First-principles data

* YLaO₃ [P3m1], -2.4% (0001) biaxial strain: HSE06@PBE computed electronic band gap 6.05 eV
* ordered Ge₀.₅Si₂.₅N₄ [R-3m], -2% (0001) biaxial strain: HSE06@PBE computed electronic band gap 3.97 eV
* Zr₂HfSiO₈ [Amm2]: HSE06 hybrid DFT computed electronic band gap 5.12 eV
* In2GaAlO6 [P-6m2]: GW (G0W0 from PBE) computed electronic band gap 3.07 eV
* ordered Sn₀.₅Ge₂.₅V₂ [I-4], with the lattice vectors of SnSi₄Ge₅: r2SCAN meta-GGA computed electronic band gap 0.00 eV
* Ga3AlN4 [P3m1], at 10 GPa: GW (G0W0 from PBE) computed electronic band gap 4.01 eV [experimental value: Al0.25Ga0.75N (alloy): optical gap = 4.2 eV (film, nanostructure, 10 K, approximate absorption edge, waveguide layer in GaN quantum dot heterostructure, photoluminescence excitation)]
* TiZrPb₂O₆ [P4mm]: r2SCAN meta-GGA computed electronic band gap 2.06 eV
* Bi2O2Se [I4/mmm]: HSE06@PBE computed electronic band gap 1.20 eV
* HfTi3O8 [Cmmm]: DFT-LDA computed electronic band gap 1.93 eV
* SnTiPb₂O₆ [Pmm2]: GGA-PBE computed electronic band gap 1.89 eV
* NiPdGeSi [P2₁/m], +1.5% (001) biaxial strain: GGA-PBE computed electronic band gap 0.00 eV
* wurtzite GaSb [P63mc], at 1 GPa: PBE+D3(BJ) computed electronic band gap 0.24 eV [experimental value: GaSb (P63mc): band gap = 0.84 eV (nanostructure, monochromated valence EELS onset)]